Simulation summary

Formula & Symmetry & Case & experimental value & Theory & Remark & Result \\
\hline
monoclinic ordered K$_3$AuI$_{0.5}$Br$_{1.5}$ & C2, monoclinic & - & - & r²SCAN+D4 & - & hole mass (harmonic mean over directions) 3.259 m_e \\
tetragonal In$_2$ZnLa$_3$ & P4/mmm, tetragonal & - & - & DFT-PBEsol & - & elastic constant C33 66.24 GPa; elastic constant C44 39.64 GPa; Drude plasma energy (mean over directions) 3.329 eV; Drude plasma energy (in the basal plane) 3.144 eV; Drude plasma energy (along c) 3.669 eV; resistivity times mean free path, ρλ (mean over directions) 20.99 10⁻¹⁶ Ω m² \\
tetragonal MgPt$_5$ & P4/mmm, tetragonal & - & - & HSE12 & - & density of states within about 0.2 eV of the Fermi level 0.722 states/eV per atom \\
orthorhombic ZrGeO$_4$ & Cmmm, orthorhombic & (001) biaxial strain, ε = +1.5% & unstrained ZrGeO4 (I41/a): volume 10.41 Å³/atom (diffraction) & DFT-PBEsol & - & volume 11 Å³ per atom \\
CdSiN2 & I-42d & at 6 GPa & - & DFT (r2SCAN) & without LO-TO splitting & highest zone-center phonon frequency 953 cm⁻¹ \\
GeSiO4 & Cmmm & - & - & DFT-PBEsol & - & volume 9 Å³ per atom \\
trigonal ordered Sc$_{0.5}$Al$_{0.5}$N & P3m1, trigonal & (11$\bar{2}$0) biaxial strain, ε = +1% & - & WC & - & computed band gap 3.0 eV \\
trigonal In$_2$Sc$_3$YN$_6$ & P3m1, trigonal & - & - & DFT-PBEsol & doubtful & static dielectric constant 50 \\
33R-SiC & - & (11$\bar{2}$0) biaxial strain, ε = +1% & unstrained SiC (33R, R3m): a = 3.08, c = 83.1 Å; unstrained SiC (hexagonal, P63mc): density 3.2 g/cm³ (300 K) & DFT-PBEsol & - & lattice constant a 3.099 Å; lattice constant c 83.92 Å; density 3.168 g/cm³; mean distance to the nearest neighbour 1.891 Å; shortest distance from C to its first shell of neighbours 1.890 Å; longest distance from C to its first shell of neighbours 1.910 Å \\
LaIrGa3 & Fmm2 & - & - & DFT (r2SCAN) & - & volume 20 Å³ per atom \\
trigonal Ge$_3$Ga$_3$Sb$_3$SeS$_2$ & P31m, trigonal & - & - & vdW-DF3-opt2 & - & volume 26 Å³ per atom \\
orthorhombic Al$_3$CuNiPt & Amm2, orthorhombic & - & - & r²SCAN+rVV10 & - & formation energy -0.5 eV per atom \\
tetragonal ordered Sr$_{0.25}$Ca$_{0.75}$NiC & I$\bar{4}$2m, tetragonal & - & - & DFT (r2SCAN) & - & density of states within about 0.4 eV of the Fermi level 0.400 states/eV per atom; highest zone-centre vibration of the computed cell 815.0 cm⁻¹; energy of mixing from CaNiC and SrNiC in the P42/mmc structure 5.651 meV/atom \\
monoclinic TiWTa$_2$C$_2$ & Pm, monoclinic & - & - & DFT (LDA) & - & computed band gap 0.0 eV \\
MoCuNi2 & I4/mmm & on the lattice of MoPtNi2 & - & hybrid DFT (HSE06) & - & computed band gap 0.0 eV \\
tetragonal MoSrO$_4$ & - & (001) biaxial strain, ε = -0.75% & unstrained MoSrO4 (I41/a): volume 14.55 Å³/atom (diffraction) & PET-MAD-S 1.6 (machine-learned potential) & - & volume 14 Å³ per atom \\
Cs2SeI4 & I4/mmm & - & - & AK13 & - & mean electron effective mass 1.27 electron masses \\
orthorhombic W$_2$VNb & Cmmm, orthorhombic & - & - & DFT-PBEsol & - & density of states within about 0.2 eV of the Fermi level 0.731 states/eV per atom; mean Fermi velocity 5.268 10⁵ m/s; shear modulus (Hill average) 95.15 GPa; Young's modulus (Hill average) 253.8 GPa; Drude plasma energy (mean over directions) 7.058 eV; resistivity times mean free path, ρλ (mean over directions) 7.085 10⁻¹⁶ Ω m² \\
trigonal ordered TiMoSe$_{2.5}$Te$_{1.5}$ & P3m1, trigonal & (0001) biaxial strain, ε = +3% & - & r²SCAN+rVV10 & - & volume 24 Å³ per atom \\
RhVO4 & I41md & on the lattice of RhTaO4 & - & hybrid DFT (HSE06) & - & computed band gap 1.4 eV \\
tetragonal Hf$_3$Te$_2$ & I4/mmm, tetragonal & (001) biaxial strain, ε = -0.75% & - & DFT (r2SCAN) & - & density of states within about 0.2 eV of the Fermi level 0.401 states/eV per atom \\
Ta4GeSn3 & Cmmm & - & - & hybrid DFT (HSE06) & - & density of states within about 0.2 eV of the Fermi level 0.419 states/eV per atom \\
tetragonal SrTe$_3$ & P4/mbm, tetragonal & - & - & PET-OMat-S (machine-learned potential) & without LO-TO splitting & highest zone-center phonon frequency 144 cm⁻¹ \\
orthorhombic SnRuCoMn & Pmmm, orthorhombic & - & - & MACE-MPA-0 (machine-learned potential) & - & volume 15 Å³ per atom \\
orthorhombic K$_3$Br$_2$Cl & Cmcm, orthorhombic & - & - & DFT (r2SCAN) & - & density 2.509 g/cm³; mean distance to the nearest neighbour 3.226 Å; lattice constant a 13.50 Å; lattice constant b 7.776 Å; lattice constant c 7.885 Å; mean distance from the K site to its 6 nearest neighbours 3.260 Å \\
rhombohedral ordered Mg$_{0.5}$Zn$_{0.5}$S & R3m, rhombohedral & (0001) biaxial strain, ε = -4.5% & - & TM & - & volume 20 Å³ per atom \\
K3TeF & Pm-3m & - & - & hybrid DFT (HSE06) & - & computed band gap 3.4 eV \\
tetragonal AuLa$_2$LiO$_2$Te$_2$ & P$\bar{4}$m2, tetragonal & - & - & MS-B86bl & - & formation energy -2.1 eV per atom \\
monoclinic CdTlNaTe$_2$ & C2/m, monoclinic & - & - & PET-OMAD-S (machine-learned potential) & - & formation energy -0.5 eV per atom \\
A-type Y$_2$O$_3$ & P$\bar{3}$m1, trigonal & uniaxial strain ε = +2.25% along [1$\bar{1}$00] & unstrained Y2O3 (Ia-3): band gap 5.8 eV & hybrid DFT (HSE06) & - & computed band gap 5.7 eV \\
trigonal Cs$_3$As$_2$Cl$_9$ & P$\bar{3}$m1, trigonal & - & - & DD-r²SCANH & - & computed band gap 4.4 eV \\
orthorhombic CN & Pnnm, orthorhombic & (010) plane strained biaxially by +2.4%, remaining dimensions unchanged & - & DFT (r2SCAN) & - & energy relative to the unstrained cell 22.89 meV/atom; mean in-plane stress, positive in tension 23.52 GPa \\